Calculated properties

We ran r2SCAN on ScTaFe₂(331) (Fm3̄m) and found that its surface energy is 2.2 J/m².
When GdY₆HfSi₈O₂₈ (P1) is calculated with r2SCAN (remark: the magnetic order is undecided), the largest atomic moment is 6.78 μB, the magnetisation is 0.12 T and the lead of parallel spins over the best other order is -28 meV per magnetic atom.
We ran r2SCAN on the (001) surface of Ti4CuAu3 (Pmm2) and found that its surface energy is 1.7 J/m².
When KTlCS₃(110) (Cc) is calculated with r2SCAN+rVV10, the surface energy is 0.3 J/m².
We ran r2SCAN on Ca2HfTiO6 (Pc) and found that its density is 5.57 g/cm³, its energy above competing phases is 13 meV/atom and its cohesive energy is 6.76 eV/atom.
When orthorhombic molybdenum hemicarbide(102) is calculated with r2SCAN, the surface energy is 2.7 J/m².
We ran r2SCAN on the (101) surface of SrLaSiO3N (Pnma) and found that its surface energy is 0.9 J/m².
When Ac3SbAsN (P21/c) is calculated with r2SCAN+rVV10, the volume is 32 Å³ per atom.
We ran r2SCAN with the RPA's correction on a neutral oxygen vacancy defect (Vac_O) in BiSc(BO₃)₂ (R3̄) and found that its energy of a vacancy of O with the RPA's correction is 6.13 eV.
We ran r2SCAN on MoBO₃ (R3̄c) and found that its magnetic moment is 0.0 μB per atom.
We ran HSE06 on MgAl₃C₂N (P6₃/mmc) and found that its calculated least direct gap is 3.29 eV.
We ran HSE06 on GdCu₈Mg₃AlSi₃Te₄Se₁₂ (Pm) and found that its calculated band gap is 1.8 eV.
We ran r2SCAN on Sr₄Y₆Si₆O₂₅ (P6̄) and found that its electron self-trapping energy is 0.85 eV, its depth of the self-trapped electron's level is 2.76 eV and its depth of the level of an electron self-trapped on Y is 2.76 eV.
When KBiTe₂ (C2/c) is calculated with r2SCAN, the magnetic moment is 0.0 μB per atom.
We ran HSE06+D3 on In2SbP (I-42d) and found that its formation energy is -0.2 eV per atom.
When Hf2GeTe2 (P63/mmc) is calculated with r2SCAN+D4, the barrier to sliding is 3.14 meV/Å² and the barrier to sliding, at the harder gap if there are two is 3.14 meV/Å².
When indium pyrosilicate (In₂Si₂O₇) (P2₁/c) is calculated with r2SCAN, the volume is 12 Å³ per atom. Experiment gives In2Si2O7 (C2/m) a volume of 11.89 Å³/atom (300 K, diffraction).
We ran r2SCAN on potassium bismuthate (KBiO₃) (Fd3̄m) (face: (1 1 1)) and found that its surface energy of the lowest termination of (111) is 0.24 J/m².
We ran r2SCAN on TcRu3O (P-3m1) and found that its volume is 13 Å³ per atom.
We ran r2SCAN on Sc₅MgCu₄(121) (P4/m) and found that its work function is 3.6 eV.
We ran r2SCAN+U on Na₃Fe₃Te₂O₁₂ (Ia3̄d) (remark: the magnetic order is undecided) and found that its largest atomic moment is 3.78 μB, its magnetisation is 0.00 T and its lead of parallel spins over the best other order is -34 meV per magnetic atom.
We ran PBEsol on the (21-34) surface of Sc15VReRu8Pt7 (R3m) and found that its surface energy is 2.2 J/m².
When Ti₃Cr₃O (Fd3̄m) is calculated with r2SCAN, the volume is 12 Å³ per atom.
When Na₂CdTe₂ (Cmc2₁) is calculated with HSE06, the calculated least direct gap is 1.97 eV.